First-principles data

According to HSE06, a slab cut parallel to the (100) plane of Ga₂O₃ (film thickness ~12 Å) has a theoretical lowest direct bandgap of 3.777 eV.

At the HSE06 level, the Cs₂F₃H₃Pt(110) surface [Fmm2, no. 42] (6.2 Å thick) shows a theoretical lowest direct bandgap of 4.079 eV.

As measured, bulk BiSb3Te6 (alloy, R-3m) has a band gap of 0.17 eV (FTIR absorption edge). According to HSE06+D3(BJ), a sheet of BiSb3Te6 [Pm] (2 layers) has a theoretical lowest direct bandgap of 0.692 eV.

At the r2SCAN+D3(BJ) level, an isolated sheet of GaInSeTe [Cm, no. 8] (1-layer) shows a theoretical lowest direct bandgap of 1.794 eV.

Experimentally, bulk AlCuS2 (I-42d) has a band gap of 3.5 eV (optical absorption and thermoreflectance). According to PBEsol, the chalcopyrite AlCuS₂(110) surface (5.6 Å thick) has a theoretical lowest direct bandgap of 1.295 eV.

At the PBE level, the In₃P₂Sb(100) surface [I4̄m2, no. 119] (8.6 Å thick) shows a theoretical lowest direct bandgap of 0.780 eV.

As measured, bulk Ag2O (Pn-3m) has a band gap of 1.2 eV (approximate value). At the HSE06 level, the cubic Ag₂O(111) surface [Pn3̄m, no. 224] (8.1 Å thick) shows a theoretical lowest direct bandgap of 1.529 eV.

In experiments on bulk BaCuFTe (P4/nmm), the band gap is 2.3 eV (298 K, bulk). At the PBEsol level, the BaCuFTe(100) surface [P4/nmm, no. 129] (8.6 Å thick) shows a theoretical lowest direct bandgap of 1.400 eV.

According to HSE06@PBE, the MgTe₂Zn(112̄0) surface [R3m, no. 160] (8.8 Å thick) has a theoretical lowest direct bandgap of 2.861 eV.

At the HSE06 level, the AlAs₃Ga₄P₂(112̄0) surface [R3m, no. 160] (7.9 Å thick) shows a theoretical lowest direct bandgap of 2.254 eV.

At the PBE0 level, the KLaO₆Ti₂(100) surface [I4̄2m, no. 121] (10.9 Å thick) shows a theoretical lowest direct bandgap of 4.721 eV.

When bulk O4TaY (C2/c) is measured, the optical gap is 5.0 eV (single crystal, absorption edge from Tauc plots of polarized transmittance). According to HSE06@PBE, the M'-O₄TaY(010) surface (10.8 Å thick) has a theoretical lowest direct bandgap of 6.176 eV.

According to PBEsol, the AuCuLi₄Sb₂(112̄0) surface [R3m, no. 160] (11.3 Å thick) has a theoretical lowest direct bandgap of 0.243 eV.

According to r2SCAN+D3(BJ)-ATM, a sheet of MgSn3O4 [Cm] (1 layer) has a theoretical lowest direct bandgap of 0.444 eV.

According to HSE06@PBE, a slab cut parallel to the (110) plane of GaSb (film thickness ~9 Å) has a theoretical lowest direct bandgap of 1.316 eV.

When bulk SSr (NaCl structure, Fm-3m) is measured, the smallest direct gap is 4.83 eV (2 K, at X). At the PBE0@PBE level, the rock salt SSr(110) surface (8.6 Å thick) shows a theoretical lowest direct bandgap of 3.864 eV.

According to HSE06@PBE, an isolated sheet of Mo₂SSe₂Te [P2₁/m, no. 11] (1-layer) has a theoretical lowest direct bandgap of 1.882 eV.

Experiment gives bulk LiNbO3 (R3c) a smallest direct gap of 4.3 eV (single crystal, 298 K, direct transition). At the HSE06@PBE level, the (11-20) surface of ilmenite-type LiNbO3 [R-3] (7.8 Å film) shows a theoretical lowest direct bandgap of 5.810 eV.

As measured, GaTe0.5Se0.5 (alloy, monoclinic, C2/m) has a band gap of 1.8 eV (nanostructure, photoluminescence). According to HSE06@PBE, an isolated sheet of Ga₂SeTe [R3m, no. 160] (3L) has a theoretical lowest direct bandgap of 1.218 eV.

According to WC, a sheet of ZrSnS4 [P2/m] (2 layers) (remark: doubtful: the gap is so narrow that the bands may be crossed or inverted) has a theoretical lowest direct bandgap of 0.835 eV.

When Cd0.5Zn0.5S0.5Se0.5 (wurtzite, P63mc) is measured, the band gap is 2.45 eV (film, 300 K, optical transmission). At the HSE06@PBE level, the CdSSeZn(112̄0) surface [R3m, no. 160] (8.2 Å thick) shows a theoretical lowest direct bandgap of 2.550 eV.

When InSe (P63/mmc) is measured, the band gap is 1.28 eV. At the LDA (VWN) level, beta-InSe shows a theoretical lowest direct bandgap of 0.151 eV.

According to HSE06, an isolated sheet of P-Cu₂S₄W (4L) has a theoretical lowest direct bandgap of 2.375 eV.

In the lab, bulk P2SiZn (chalcopyrite, I-42d) shows a smallest direct gap of 2.96 eV (298 K, at Gamma). At the PW91 level, the chalcopyrite P₂SiZn(110) surface [I4̄2d, no. 122] (13.4 Å thick) shows a theoretical lowest direct bandgap of 1.055 eV.

According to LDA, Al₂BIn₂P₅ [Cm, no. 8] has a theoretical lowest direct bandgap of 0.853 eV.

As measured, S2Sn (P-3m1) has a smallest direct gap of 2.88 eV (optical measurement). According to LDA (VWN), berndtite (S₂Sn) [P3̄m1, no. 164] has a theoretical lowest direct bandgap of 1.465 eV.

At the HSE06@PBE level, the F₂HNa₃(100) surface [C2/m, no. 12] (10.0 Å thick) shows a theoretical lowest direct bandgap of 4.550 eV.

Measurements on bulk AlSb (phase not stated) find a smallest direct gap of 2.3 eV (0 K, at zone centre). At the HSE06@PBE level, the wurtzite AlSb(101̄0) surface (3.8 Å thick) shows a theoretical lowest direct bandgap of 2.716 eV.

According to r2SCAN+D3(BJ), the In₂S₂Se(100) surface [C2, no. 5] (14.8 Å thick) has a theoretical lowest direct bandgap of 0.863 eV.

At the HSEsol level, the CdHgSSe(112̄0) surface [P3m1, no. 156] (4.3 Å thick) shows a theoretical lowest direct bandgap of 2.657 eV.

According to revPBE+D3(BJ), the GeSiSn(010) surface [Cm, no. 8] (4.2 Å slab, dangling bonds saturated with H) has a theoretical lowest direct bandgap of 2.103 eV.

Experiment gives AlP (F-43m) a smallest direct gap of 3.63 eV (zincblende, 4 K, optical). According to HSE06@PBE, zinc blende AlP [F4̄3m, no. 216] has a theoretical lowest direct bandgap of 4.165 eV.